Simulation summary

Task: estimate the GGA-PBEsol result for Li3As (trilithium arsenide) in P63/mmc, No. 194.
Answer: K0 37 GPa

Task: estimate the GGA-PBEsol result for rock-salt lithium fluoride.
Answer: K0 75 GPa
Experiment gives LiF (Fm-3m) a bulk modulus of 66.51 GPa (298 K, isothermal).

Task: estimate the GGA-PBEsol result for Heusler LuPd2In.
Answer: K0 127 GPa

Q: What does r²SCAN give for B1 magnesium monoxide?
A: The K0 is 171 GPa.
Measurements on it find a bulk modulus of 160.3 GPa (isothermal).

Task: estimate the GGA-PBEsol result for B1 calcium monosulfide.
Answer: K0 62 GPa
When it is measured, the bulk modulus is 64 GPa (high-pressure equation of state).

Q: What does GGA-PBEsol give for antifluorite dipotassium selenide?
A: The K0 is 18 GPa.

Task: estimate the GGA-PBE result for LuTi3H8 in Pm-3m, No. 221.
Answer: K0 124 GPa

Q: What does PET-OMAD-S (machine-learned potential) give for MgZn3Se4 in Cm, No. 8?
A: The K0 is 57 GPa.

Q: What does GGA-PBEsol give for hawleyite (cadmium monosulfide) (pressure: 2 GPa)?
A: The K0 is 71 GPa.
As measured, CdS (P63mc) at ambient pressure has a bulk modulus of 64.3 GPa.

Q: What does MACE-MPA-0 (machine-learned potential) give for Ir3Si in Pm-3m, No. 221?
A: The K0 is 341 GPa.

Task: estimate the PET-OMAD-S (machine-learned potential) result for cubic gallium monoarsenide.
Answer: K0 64 GPa
In experiments on GaAs (F-43m), the bulk modulus is 75 GPa (cubic).

Task: estimate the PET-OMAD-S (machine-learned potential) result for CuGeP2 in I-42d, No. 122.
Answer: K0 91 GPa

Q: What does PET-OMAD-S (machine-learned potential) give for TaP2 (tantalum diphosphide) in C2/m, No. 12?
A: The K0 is 161 GPa.

Q: What does GGA-PBEsol give for Na8S3O in Pm-3m, No. 221?
A: The K0 is 32 GPa.

Q: What does PET-MAD-S 1.6 (machine-learned potential) give for NbTiMo2 in Fm-3m, No. 225?
A: The K0 is 149 GPa.

Task: estimate the GGA-PBEsol result for MoPt2-type VPt2.
Answer: K0 280 GPa

Task: estimate the MACE-MPA-0 (machine-learned potential) result for Cu2ScGaO4 in R-3m, No. 166 (superlattice with 1/1 periodicity).
Answer: K0 131 GPa

Q: What does PET-OMAD-S (machine-learned potential) give for WRe in Pm-3m, No. 221?
A: The K0 is 329 GPa.

Task: estimate the GGA-PBEsol result for 2H-elemental silicon (under biaxial strain of -3% in the (10-10) plane).
Answer: K0 110 GPa
Experiment gives unstrained Si (Fd-3m) a bulk modulus of 98.8 GPa (300 K).

Task: estimate the PET-OMAD-S (machine-learned potential) result for B3PAsSb in Imm2, No. 44.
Answer: K0 131 GPa

Task: estimate the PET-OMAD-S (machine-learned potential) result for RbO2 (rubidium hyperoxide) in I4/mmm, No. 139.
Answer: K0 28 GPa

Q: What does PET-OMAD-S (machine-learned potential) give for rock-salt titanium(III) nitride in Fm-3m, No. 225 (pressure: 7.5 GPa)?
A: The K0 is 292 GPa.
In experiments on TiN (Fm-3m) at ambient pressure, the bulk modulus is 292 GPa.

Q: What does LAK give for B2 HfRu in Pm-3m?
A: The K0 is 193 GPa.

Task: estimate the GGA-PBEsol result for SnSiO4 in I41md, No. 109.
Answer: K0 216 GPa